DFT results

Task: estimate the PBE+D3(BJ) result for YNbSe4 in P-6m2 (lattice fixed to that of ScNbSe4).
Answer: lowest optical-branch frequency at the BZ center (negative for an imaginary mode) 18.95 cm⁻¹

Task: estimate the PBE result for Ti6GaBSb in P-6 (+1% [0001] uniaxial strain).
Answer: average DOS within approximately ±0.2 eV of the Fermi level 0.690 states/eV per atom, energy difference ΔE with respect to the unstrained lattice 0.558 meV/atom and uniaxial stress (tension positive) 1.526 GPa

Q: What does r2SCAN give for D019 Ti3Ga in P63/mmc ((0001) biaxial strain, ε∥ = +1.5%, ε⊥ = 0)?
A: The lowest optical-branch frequency at the BZ center (negative for an imaginary mode) is 138.2 cm⁻¹.

Task: estimate the PET-MAD-S 1.6 (machine-learned potential) result for GaAl2Br9 in P-3m1.
Answer: E_f -0.9 eV per atom

Task: estimate the r2SCAN result for cubic BaSnO3 (-0.5% [001] uniaxial strain).
Answer: atomic volume 14 Å^3/atom
Experimentally, unstrained BaSnO3 (Pm-3m) has a volume of 13.87 Å³/atom (diffraction).

Q: What does PBE+D3(BJ) give for SnPtS2Se2 in Pm (at p = 2 GPa)?
A: The unit-cell edge length a is 5.123 angstrom, the unit cell dimension b is 3.716 angstrom, the c is 6.390 angstrom, the density is 7.314 g/cm³, the average nearest-neighbor distance ⟨dNN⟩ is 2.476 angstrom and the min. S–1NN distance is 2.428 angstrom.

Task: estimate the PET-OMAD-S (machine-learned potential) result for Nb2C in Fd-3m.
Answer: E_f -0.5 eV per atom
In the lab, Nb2C (β) shows a formation enthalpy of -195 kJ/mol, or -0.674 eV/atom (298.15 K).

Q: What does LDA (VWN) give for Ag2Cu3NiSn2 in Pm?
A: The average DOS within approximately ±0.2 eV of the Fermi level is 0.347 states/eV per atom.